DFT results

PtSCl2 [P-1], +2.4% biaxial strain in the (100) plane by DD-RSH-CAM => calculated energy band gap 3.51 eV
beta-MoSi2 [P6222], -1% uniaxial strain along [11-20] by LDA (remark: doubtful: the gap is so narrow that the bands may be crossed or inverted) => calculated energy band gap 0.02 eV
Al3AuO6 [P-1] by HSE => calculated energy band gap 3.34 eV
Pb2Sn2ZnS5 [R3m] by BEEF-vdW => calculated energy band gap 0.00 eV
K2Fe2AlGaH12 [C2] by HSE => calculated energy band gap 3.53 eV
Ba2InGaO5 [Cm] by CAM-B3LYP => calculated energy band gap 6.56 eV
Cu2SnP2 [P-3m1] by AM05 => calculated energy band gap 0.00 eV
Co2B (dicobalt boride) [I4/mcm], (001) in-plane biaxial strain of +2.4% by GGA-PBEsol => calculated energy band gap 0.00 eV; vs experiment: unstrained Co2B (I4/mcm): band gap = 0 eV (a metal, no gap)
zircon (ZrSiO4), under biaxial strain of +2% in the (110) plane, other dimensions fixed by HLE17 => calculated energy band gap 4.68 eV; vs experiment: unstrained ZrSiO4 (I41/amd): band gap = 7.1 eV (estimate from synchrotron-excited luminescence spectra)
Rb3NbO4 [I-42m], (100) in-plane biaxial strain of +4.5% by evGW0@r2SCAN => calculated energy band gap 5.19 eV
KNaAl2Ge2 [P4mm], at 2 gigapascals by GGA-PBEsol => calculated energy band gap 0.00 eV
In2Ga5P7 [R3m] by LDA => calculated energy band gap 0.82 eV
Cu4Cd2SnSiS2Se6 [Cm], uniaxial ε_[001] = +3%, ε_⊥ = 0 by r2SCAN0 => calculated energy band gap 2.01 eV
TiIr [P4/mmm], -0.8% axial strain in the [001] direction by HSE12s+SOC => calculated energy band gap 0.00 eV; vs experiment: unstrained TiIr (phase not stated): band gap = 0 eV (a metal, no gap)
MgPdBN [P4/nmm] by LDA => calculated energy band gap 0.00 eV
RbUO3Cl [P2_1/m], +2% axial strain in the [100] direction by r²SCAN => calculated energy band gap 2.11 eV
rosiaite (lead metaantimonate) by HSE => calculated energy band gap 3.37 eV; vs experiment: band gap = 3.54 eV (powder, UV-vis diffuse reflectance)
RbSeO4 [P-1], at the lattice parameters of KSeO4 by mBEEF => calculated energy band gap 4.16 eV
Ba2In2O5 [Ima2], -0.5% biaxial strain in the (001) plane by HSE => calculated energy band gap 2.22 eV; vs experiment: Ba2In2O5 (Ima2): optical gap = 2.94 eV (at an unstated temperature, by diffuse reflectance spectroscopy, on a polycrystal)
NaLi2AgI4 [Aem2] by r²SCAN => calculated energy band gap 3.43 eV
SmB5C [P4mm] by HSE12s => calculated energy band gap 0.00 eV
MgSn3PbSe5 [Cm], +1% uniaxial strain along [001] by optB88-vdW => calculated energy band gap 0.25 eV
Si3As4 [P-43m], uniaxial ε_[111] = -4.5%, ε_⊥ = 0 by GW (G0W0 from PBE) => calculated energy band gap 0.53 eV
Ga2B2As3Sb [P3m1] by MS2 => calculated energy band gap 0.00 eV
BaSr2MgTe4 [P2/m] by B1WC => calculated energy band gap 2.22 eV
Rb2ZnPo2 [Ibam] by DD-RSH-CAM => calculated energy band gap 2.32 eV
La2Y3LuO9 [P3m1], (10-10) in-plane biaxial strain of -1.6% by HSE => calculated energy band gap 5.47 eV
NbIrSi [P-62m], at the lattice parameters of MoIrSi by WC => calculated energy band gap 0.00 eV
Zr2W2N3 [C2/m], -1.6% axial strain in the [100] direction by HSE => calculated energy band gap 0.00 eV
C6H6IP [P2_1/m], uniaxial ε_[010] = -2.4%, ε_⊥ = 0 by rVV10 => calculated energy band gap 2.44 eV
AlGa3Te3Se [Cm], -1% biaxial strain in the (001) plane by HSE06+D3 => calculated energy band gap 1.52 eV
HgP2 [P63/mmc], +2% biaxial strain in the (0001) plane by r2SCAN+D3(BJ) => calculated energy band gap 0.41 eV